Computed values

KLuO$_2$ in R$\bar{3}$m was studied in DFT (r2SCAN), where its area-weighted mean surface energy from the Wulff construction equals 0.72 J/m^2, its fraction of the Wulff shape covered by the predominant {hkl} family equals 85 %, its flatness of the Wulff polyhedron equals 1.05, its Wulff shape elongation equals 1, its Wulff shape sphericity Ψ equals 0.84 and its formation energy at a particle size of 5 nm equals -2.918 eV per atom.
Tl2MgO4 in Fd-3m was studied in DFT (r2SCAN), where its formation energy from the elements equals -1.32 eV per atom.
Within DFT (r2SCAN), ZnReSiO$_2$N$_2$ in P$\bar{4}$m2 is found to have a volume per atom of 10.0 Å³/atom.
PbSc$_4$S$_3$ in I4/mmm was studied in r2SCAN+rVV10, where its G-modulus equals 56 GPa and its modulus of elasticity in tension equals 139 GPa.
Ba2La7As3Se4S2 in I4/mmm was studied in DFT (r2SCAN), where its net magnetization equals 0.00 μB per atom.
Experimentally, GeAs (C2/m) has a band gap of 0.8 eV (monoclinic layered, single crystal, 77 K, scanning tunnelling spectroscopy). Within DFT (r2SCAN), GeAs (germanium arsenide) in C2/m is found to have a theoretical band gap E$_g$ of 0.97 eV.
Within DFT (r2SCAN), the (110) ordered Ba$_{0.5}$Sr$_{0.5}$TiO$_3$ surface in Fm$\bar{3}$m is found to have a specific surface energy of 1.22 J/m^2.
Within DFT (r2SCAN), L1₂-ordered Pt$_3$Ag is found to have a crystallographic density D$_x$ of 18.42 g/cm3, an energy above the convex hull of competing phases of 44 meV atom⁻¹, a crystal binding energy relative to isolated atoms of 4.97 eV per atom and a density of states at the Fermi energy of 0.81 per eV per atom.